Formula; Symmetry; System; measured; Functional; Volume [Å³/atom]
Bi; P4/nmm; -; Bi (R-3m): volume 35.38 Å³/atom (diffraction); GGA-PBEsol; 33.3
Co₂Ni₂RuSi₁₀; R3m; (0001)-plane biaxial strain: +2.4%; -; PET-OMat-S (machine-learned potential); 13.8
AlGaO₃; R3c; -; -; MACE-MPA-0+D3(BJ) (machine-learned potential); 9.1
AsCl₂Fe₄P; P4mm; non-spin-polarized; -; PBE+D3(BJ); 16.2